Simulation summary

Formula & Space group & System & measured & Functional & Remark & Result \\
\hline
K2Cu2SnTe4 & Fmm2 & - & - & r2SCAN+rVV10 & - & shear modulus of elasticity 17 GPa; modulus of elasticity 43 GPa \\
Pt$_{9}$Sc$_{2}$Sb & P4/mmm, #123 & - & - & r2SCAN+rVV10 & - & mass per unit volume 17.19 g/cm³; energy above the convex hull of competing phases 27 meV atom⁻¹; atomization energy per atom 6.34 eV atom⁻¹; density of states at the Fermi level 0.48 per eV per atom \\
Au$_{6}$PtBa$_{12}$(0001) surface & R$\bar{3}$, #148 & - & - & DFT-r2SCAN & - & specific surface energy 0.31 J m-2 \\
Zr$_{4}$SiC$_{2}$(1 3 0) surface & Cmcm, #63 & - & - & DFT-r2SCAN & on (130), N next to Zr, H to Si and Zr & r2SCAN energy of NH$_{3}$ fragments coadsorbed on neighboring sites -1.61 eV \\
MoSe$_{2}$ & P6$_{3}$/mmc, #194 & - & smallest direct gap 1.47 eV (single crystal, optical absorption), band gap 1.1 eV (2H, indirect), density 6.9 g/cm³ & HSE06+D3 & - & calculated E$_{g}$ (direct) 2.06 eV; calculated band gap in the presence of spin-orbit coupling 1.20 eV; mass per unit volume 7.38 g/cm³; energy above the convex hull of competing phases 13 meV atom⁻¹ \\
Sn$_{5}$Cu$_{3}$Sr$_{2}$(1 2 1) surface & Ibam, #72 & - & - & DFT-r2SCAN & - & specific surface energy 0.64 J m-2 \\
Ru$_{4}$Ba$_{7}$O$_{15}$Br$_{2}$ & R$\bar{3}$m, #166 & - & - & DFT-r2SCAN & - & bulk modulus B$_{0}$ 63 GPa \\
As$_{2}$Se$_{2}$S & C2/m, #12 & - & - & r2SCAN+rVV10 & - & mass per unit volume 4.76 g/cm³; energy above the convex hull of competing phases 36 meV atom⁻¹; atomization energy per atom 3.04 eV atom⁻¹ \\
CuAsSe & Pbcn, #60 & antisite selenium on the copper sublattice ($\mathrm{Se_{Cu}}$) & - & the study of a defect in HSE06 (with r2SCAN's lattice and size correction) & - & HSE06 acceptor ionisation energy of the defect, measured from the top of the valence band 0.04 eV; deepest defect level from the nearest band edge (HSE06) 0.04 eV \\
Ga$_{3}$Ni$_{4}$Si & R3, #146 & neutral nickel vacancy ($\mathrm{V_{Ni}}$), μ_Ni at the Ni-rich limit & - & DFT-r2SCAN & - & E$_{form}$ 1.08 eV \\
InSc$_{2}$Se & P6$_{3}$/mmc, #194 & - & - & DFT-r2SCAN & - & cell volume per atom 22.5 A^3/atom \\
Cu4InP10 & R3m & (10-11) surface & - & DFT-r2SCAN & on the CuP3 side of (10−11), next to P & r2SCAN energy of H$_{2}$ fragments coadsorbed on neighboring sites -1.44 eV \\
Ba$_{3}$CoC$_{3}$N$_{3}$ & P6$_{3}$/m, #176 & - & - & r2SCAN+rVV10 & - & formation energy -0.76 eV atom⁻¹ \\
Mn24SnSi7O32F16 & Cm & carriers: electrons & - & DFT-HSE06 & without spin-orbit coupling & HSE06 minimum same-k energy spacing from the lowest conduction band to the next near the conduction band minimum (up to 5 eV) 1.15 eV \\
Nb$_{7}$B$_{4}$C$_{4}$ & Immm, #71 & - & - & DFT-r2SCAN & - & shear modulus of elasticity 199 GPa; modulus of elasticity 487 GPa \\
α-PbO2-type SnO2 & Pbcn & interstitial Co & - & r2SCAN, against HSE06's band edges & - & deepest defect transition level, from the nearer of the VBM and CBM 1.17 eV \\
Al$_{2}$Ag$_{2}$TeS$_{3}$ & C2, #5 & - & - & DFT-HSE06 & - & net magnetic moment μ 0.00 μB/atom \\
Sc$_{3}$BiTe$_{2}$(1 0 0) surface & Cmcm, #63 & - & - & DFT-PBEsol & - & workfunction 3.43 eV \\
ZrTe$_{4}$ & P2$_{1}$/m, #11 & - & - & DFT-r2SCAN & - & net magnetic moment μ 0.00 μB/atom \\
In$_{2}$S$_{3}$ & R$\bar{3}$m, #166 & - & - & r2SCAN+rVV10 & - & energy of exfoliation 17.2 meV Å⁻² \\
Zn$_{5}$Ca$_{2}$Ge$_{3}$ & Ibam, #72 & - & - & r2SCAN+rVV10 & - & calculated E$_{gap}$ 0.00 eV \\
AlCuFe(1 1 0) surface & P4/nmm, #129 & - & - & RPBE & - & adsorption energy of atomic carbon at the GGA-RPBE level 1.76 eV \\
Nd$_{3}$B$_{2}$N$_{4}$(1 1 0) surface & Immm, #71 & - & - & DFT-PBEsol & - & specific surface energy 1.22 J m-2 \\
Hg$_{2}$Gd(10$\bar{1}$1) surface & P6/mmm, #191 & - & - & DFT-r2SCAN & - & ΔE$_{ads}$ of undissociated NH$_{3}$ at the r²SCAN level -1.10 eV \\